DFT results

* La₂AsN (P4/mmm): HSE volume 24.5 Å³ per atom
* NbW3 (P4/mmm): GGA-PBEsol volume 16.1 Å³ per atom
* CsNO₂ (Imm2): HSE volume 25.9 Å³ per atom
* CoSb3 (Im-3): r²SCAN volume 23.2 Å³ per atom [experiment: volume 23.69 Å³/atom (diffraction)]
* Ba₂ZnH₆ (P3̄m1), +2.4% biaxial strain in the (0001) plane: r²SCAN volume 13.9 Å³ per atom
* CaGa6 (P4/mmm): HSEsol volume 19.5 Å³ per atom
* CNH₆F (R3m): DFT-LDA volume 7.7 Å³ per atom
* Ca₂LaTaO₆ (C2/m): r²SCAN volume 14.3 Å³ per atom
* Ge2N2O (Cmc21), -1% uniaxial strain along [010]: GGA-PBEsol volume 13.8 Å³ per atom [experiment: unstrained Ge2N2O (Cmc21): volume 13.68 Å³/atom (diffraction)]
* Mo₂RuIr₅Al₄ (I4/mmm): PET-OMAD-S (machine-learned potential) volume 13.7 Å³ per atom
* Ti₄CuZn (P4/mmm): LAK volume 16.3 Å³ per atom
* L12 Mn₃Ge, -2% biaxial strain in the (001) plane: mBEEF volume 12.0 Å³ per atom